According to HSE06, trigonal C₂SiTi in P3m1 (-0.8% biaxial strain in the (11-20) plane) has a calculated smallest direct gap of 1.683 eV.
At the PBE0@PBE level, orthorhombic GeHfO₈Zr₂ in Amm2 (at 3 GPa) shows a calculated smallest direct gap of 5.086 eV.
According to PBE0@PBE, Ga5P2As3 in Cm has a calculated smallest direct gap of 2.442 eV. In experiments on GaAs0.6P0.4 (alloy, F-43m), the band gap is 1.91 eV (300 K).
According to LDA, cubic BiO₃Sc in Pm-3m has a calculated smallest direct gap of 1.003 eV.
At the PBE level, orthorhombic Ag₂O₃ in Fdd2 (-0.5% uniaxial strain along [001]) shows a calculated smallest direct gap of 0.638 eV.
According to HSE06@PBE, monoclinic Al₂NbS₈Ta in C2 (+3% biaxial strain in the (001) plane) has a calculated smallest direct gap of 2.658 eV.
At the PBE0@PBE level, tetragonal ordered In₀.₅Al₀.₅Sb in P-4m2 shows a calculated smallest direct gap of 1.784 eV.
At the AM05 level, w-BN (+3% biaxial strain in the (0001) plane) shows a calculated smallest direct gap of 7.725 eV. Experimentally, BN (hexagonal layered, P63/mmc) has a smallest direct gap of 6.36 eV (film, 300 K, photocurrent excitation spectroscopy).
According to PBE, rhombohedral AgCoO₂ in R-3m (+1.5% uniaxial strain along [0001]) has a calculated smallest direct gap of 0.395 eV.
At the PBEsol level, CaAl2ZrO6 in P4/mmm shows a calculated smallest direct gap of 2.431 eV.
At the HSE06 level, cubic CdCl₃Cs in Pm-3m shows a calculated smallest direct gap of 3.539 eV. Experimentally, CdCl3Cs (P63/mmc) has an optical gap of 4.75 eV (optical absorption).
According to HSE06@PBE, monoclinic ordered W₀.₂₅Mo₀.₇₅S₂ in Cm has a calculated smallest direct gap of 1.990 eV.
At the PBEsol level, tetragonal ordered Ge₀.₅Si₂.₅N₄ in I-4 shows a calculated smallest direct gap of 3.612 eV.
According to r²SCAN, Y4HfZrO10 in Amm2 (+2.25% biaxial strain in the (100) plane) has a calculated smallest direct gap of 4.608 eV.
According to PBE0, trigonal Al₂NP in P3m1 (at 10 GPa) has a calculated smallest direct gap of 1.175 eV.
At the GW (G0W0 from PBE) level, SnSiO4 in F-43m (on the lattice of TiSiO4) shows a calculated smallest direct gap of 6.795 eV.